Ir2 Ni1 [No. 164], +0.75% equibiaxial strain in (11-20) by PBEsol -> computed Eg 0.00 eV
Al1 Fe2 Ga1 Rh2 Ti2 [No. 115] by HSEsol -> computed Eg 1.04 eV
Fe2 Ga1 Si1 [No. 123] by r2SCAN -> computed Eg 0.00 eV
Ba2IrO4 [I4/mmm], +1.6% biaxial strain in the (100) plane, other dimensions held by HSE06 -> computed Eg 0.00 eV [experimental value: Ba2IrO4 (I4/mmm): band gap = 0.11 eV (film, 295 K, optical absorption edge)]
Co3 Ni2 [No. 139], fixed Rh2Co3 cell by PBEsol -> computed Eg 0.00 eV
Al2 As5 B1 Ga2 [No. 160], -2.4% [0001] uniaxial strain by HSE06 -> computed Eg 0.90 eV
Be2 Cd2 S1 Se3 [No. 156] by r2SCAN0 -> computed Eg 3.15 eV
Ag1 B1 Cd1 Hg1 Se4 [No. 82] by GW (G0W0@r2SCAN) -> computed Eg 0.83 eV